{"formula": "PtRhCuAl3", "sg": "I4/mmm", "xc": "HSEsol", "computed E_gap [eV]": 0.00}
{"formula": "orthorhombic PtSn₄", "sg": "No. 68", "xc": "r²SCAN", "computed E_gap [eV]": 0.00, "measured": "band gap 0 eV (orthorhombic PtSn4 type, metallic, no gap)"}
{"formula": "MgTlBi", "sg": "F-43m", "xc": "r²SCAN", "computed E_gap [eV]": 0.55}
{"formula": "LuInB2O6", "sg": "R-3", "xc": "TM", "computed E_gap [eV]": 3.86}
{"formula": "trigonal Zr₃PtSe₈", "sg": "No. 164", "case": "at 1.5 GPa", "xc": "HSE06+D3(BJ)", "computed E_gap [eV]": 0.00}
{"formula": "monoclinic ordered Sc₀.₂₅Al₀.₇₅N", "sg": "No. 6", "xc": "DFT-LDA", "computed E_gap [eV]": 3.61}
{"formula": "tetragonal Zr₂TiZn", "sg": "No. 123", "xc": "MS1", "computed E_gap [eV]": 0.00}
{"formula": "cubic Ba₂ScTaO₆", "sg": "No. 225", "case": "in the Ba₂FeTaO₆ lattice", "xc": "GGA-PBEsol", "computed E_gap [eV]": 3.19, "measured": "unstrained Ba2ScTaO6 (Fm-3m): band gap 4.66 eV (powder, diffuse reflectance)"}
{"formula": "defect stannite zinc selenogallate", "xc": "SCAN+rVV10", "computed E_gap [eV]": 1.44, "measured": "band gap 2.44 eV (defective stannite, single crystal, 0 K, temperature-dependent optical absorption)"}
{"formula": "rhombohedral Ba₂PdCu", "sg": "No. 160", "xc": "optPBE-vdW", "computed E_gap [eV]": 0.00}
{"formula": "In5P4Sb", "sg": "Imm2", "case": "-3.6% biaxial strain in the (100) plane, other dimensions held", "xc": "HSE", "computed E_gap [eV]": 1.18}
{"formula": "Y2CuAg", "sg": "Amm2", "xc": "r²SCAN", "computed E_gap [eV]": 0.00}
{"formula": "orthorhombic ordered In₀.₂Al₀.₈P", "sg": "No. 44", "xc": "GGA-PBEsol", "computed E_gap [eV]": 1.31}
{"formula": "hexagonal Y₂Ni₂Te", "sg": "No. 187", "case": "ε_biax = +2% in the (0001) plane, all other strains zero", "xc": "AM05", "computed E_gap [eV]": 0.00}
{"formula": "BeZnS2", "sg": "Pmc21", "xc": "HSE", "computed E_gap [eV]": 4.37}
{"formula": "hexagonal NaAlPH", "sg": "No. 186", "xc": "r²SCAN", "computed E_gap [eV]": 2.72}